Computed values

Compound & Symmetry & System & Theory & Calculated largest gap near EF [eV] & Calculated ε(lowest unoccupied) − ε(highest occupied) [eV] & experimental value \\
\hline
Al3Ga2N5 & No. 12 & - & r2SCAN0 & 5.125 & 5.125 & Al0.6Ga0.4N (alloy, wurtzite, P63mc): band gap 4.72 eV (film, 295 K, optical transmission) \\
chalcopyrite CdGeAs2 & No. 122 & lithium-for-cadmium substitution (Li_{Cd}), 1 of 8 replaced & DFT-HSE06 & 0.655 & 0.000 & undoped CdGeAs2 (I-42d): band gap 0.53 eV (0 K) \\